DFT results

| formula | space group | system | functional | remark | result | experimental value |
|---|---|---|---|---|---|---|
| tetragonal Sr2FeAlO6 | #123 | neutral Al vacancy, calculated in a cell of 40 atoms | HISS | - | largest local magnetic moment (spin contribution) 3.231 μB | - |
| orthorhombic ScPt2Ga7 | #69 | Ga-site Sn (12-fold site), substitution level 1/21 | MS-PBEl | - | density of states within about 0.4 eV of the Fermi energy 0.273 states/eV per atom | - |
| orthorhombic TiTaB3 | #63 | - | DFT-PBEsol | - | softest optical mode frequency at q = 0 (negative if unstable) 146.6 cm⁻¹ | - |
| tetragonal CdZn2SeTe2 | #119 | neutral Zn vacancy, vs. pure elements, 30 atoms/cell | DFT-r2SCAN | - | formation enthalpy 2.87 eV | - |
| monoclinic NbV2Ga2 | #12 | neutral Ga vacancy, vs. pure elements, 30 atoms/cell | r2SCAN+D3(BJ) | - | formation enthalpy 3.25 eV | - |
| tetragonal MoPd9Ag2 | #123 | neutral Pd vacancy (site 1 of 4), calculated in a cell of 24 atoms | PBEsol+DMFT | - | largest paramagnetic-state d-shell local moment at long times 0.451 μB; largest instantaneous d-shell moment m_inst 1.923 μB | - |
| TiWRu3CoNi2 | P-4m2 | - | DFT-r2SCAN | - | density of states within about 0.4 eV of the Fermi energy 0.865 states/eV per atom; mixing energy relative to TiWRu3Co3 and TiWRu3Ni3 in the P-4m2 structure -1.354 meV/atom | - |
| rhombohedral MnRuFeAl | #160 | - | BLYP | - | largest local magnetic moment (spin contribution) 2.233 μB | - |
| trigonal RbCdIrCl6 | #149 | - | DFT-r2SCAN | - | formation enthalpy -1.30 eV/atom | - |
| tetragonal Sr8AuP5 | #82 | P-site As (site 2 of 2), substitution level 1/10 | SG4 | - | theoretical maximum bandgap in the neighbourhood of the Fermi energy 0.999 eV; theoretical energy separation between the highest filled and lowest empty states 0.999 eV | - |
| monoclinic SnGeTa2O6 | #5 | - | AM05 | - | theoretical energy band gap 0.00 eV | - |
| tetragonal Pd4Au4Bi | #139 | (110) facet, 12.3 Å slab | vdW-DF-C09 | - | density of states within about 0.2 eV of the Fermi energy 0.379 states/eV per atom | - |
| rhombohedral Cd7Se6Te | #160 | Cd-site Cu (site 5 of 7), substitution level 1/21 | DFT-r2SCAN | doubtful | net μ_spin per cell 0.497 μB; largest local magnetic moment (spin contribution) 0.121 μB | - |
| cubic HfV2O7 | #205 | O-site H (next to 2 V), substitution level 1/28 | DD-r2SCANH | doubtful | theoretical maximum bandgap in the neighbourhood of the Fermi energy 2.866 eV | - |
| rhombohedral Ti3CoS6 | #148 | neutral Ti vacancy (site 1 of 2), calculated in a cell of 30 atoms | DFT (LDA) | doubtful | degree of spin polarisation around EF -3.04 % | - |
| orthorhombic GaAsO4 | #20 | (110) facet, 10.0 Å slab | DFT-PBEsol | - | surface energy per unit area 0.64 J/m^2 | - |
| hexagonal CaScB4 | #191 | (11-20) facet, 9.5 Å slab | DFT-HSE06 | doubtful: it includes the strain energy of another functional's geometry | surface energy per unit area 2.18 J/m^2 | - |
| cubic Bi4Si3O12 | #220 | Bi-site Mg, substitution level 1/8 | r2SCAN+D3(BJ) | - | theoretical maximum bandgap in the neighbourhood of the Fermi energy 4.649 eV; theoretical energy separation between the highest filled and lowest empty states 0.000 eV | undoped Bi4Si3O12 (I-43d): optical gap = 4.35 eV (single crystal, transmission cut-off wavelength) |
| CaNi2Ga2 | I4/mmm | - | DFT-r2SCAN | - | mean atomic volume 16.4 A^3/atom | - |
| rhombohedral CsYbS2 | #166 | (11-20) facet, 7.9 Å slab | DFT-HSE06 | doubtful: two programs disagree under PBEsol; 4f levels left out | theoretical energy band gap 3.40 eV | - |
| triclinic SnGe2Si2 | #1 | - | DFT (LDA) | doubtful: it includes the strain energy of another functional's geometry | mixing energy relative to Ge3Si2 and Sn3Si2 in the Imm2 structure 17.15 meV/atom | - |
| Cd8AlZn15S24 | P3m1 | - | DFT-PBEsol | doubtful: the moment doesn't fit the electron count, so bands are partly filled on this k-mesh | largest local magnetic moment (spin contribution) 0.024 μB | - |
| monoclinic BiTeS | #12 | (010) facet, 4.3 Å slab | DFT-HSE06 | - | ionization potential 4.73 eV | - |
| tetragonal Co8Ga | #139 | Co-site Zn (next to 11 Co and 1 Ga), dopant: Zn, 12.5% | PBEsol+DMFT | - | largest paramagnetic-state d-shell local moment at long times 0.703 μB; largest instantaneous d-shell moment m_inst 1.557 μB | - |